hafnia (HfO₂) (Pbca, No. 61), (0 0 1)-oriented surface, 5.0 Å thick film by vdW-DF-cx → calculated bandgap 3.21 eV; vs lab value: bulk HfO2 (monoclinic, P21/c): band gap 5.54 eV (single crystal, optical measurement quoted from earlier work)